Task: estimate the SevenNet-0 (machine-learned potential) result for ordered Mg₀.₇₅Cd₀.₂₅Se [Cmmm].
Answer: average volume per atom 22 Å³ per atom

Task: estimate the r2SCAN result for LiLa₂AuO₂Te₂ [P-4m2] ((001)-plane biaxial strain: +0.75%).
Answer: average volume per atom 22 Å³ per atom

Task: estimate the TM result for LaWN2 [P4/mmm].
Answer: average volume per atom 14 Å³ per atom

Q: What does optB88-vdW give for Mg₃BN₃ [P4/mmm] ((001)-plane biaxial strain: +0.8%)?
A: The average volume per atom is 11 Å³ per atom.
As measured, unstrained Mg3BN3 (P63/mmc) has a volume of 12.46 Å³/atom (diffraction).

Q: What does r2SCAN give for chalcopyrite CuAlTe₂ ((001)-plane biaxial strain: -2.4%)?
A: The average volume per atom is 27 Å³ per atom.

Task: estimate the PBEsol result for BeCd₂Se₃ [Cc].
Answer: average volume per atom 24 Å³ per atom

Q: What does PET-OMat-S (machine-learned potential) give for Li2TlGaTe4 [I-4] (+1% uniaxial strain along [001])?
A: The average volume per atom is 33 Å³ per atom.

Q: What does r2SCAN give for EuMg₂Ag [Cmcm]?
A: The average volume per atom is 26 Å³ per atom.

Q: What does PBEsol give for CsRb₂AgF₄ [Imm2]?
A: The average volume per atom is 22 Å³ per atom.

Task: estimate the r2SCAN result for BaRhCl6 [R-3m].
Answer: average volume per atom 25 Å³ per atom

Q: What does MACE-MPA-0 (machine-learned potential) give for NiPd₃Zn₄As₄ [P-43m]?
A: The average volume per atom is 17 Å³ per atom.

Task: estimate the r²SCAN+D3(BJ)-ATM result for PF₃ [Ama2] (under an applied pressure of 1.5 GPa).
Answer: average volume per atom 15 Å³ per atom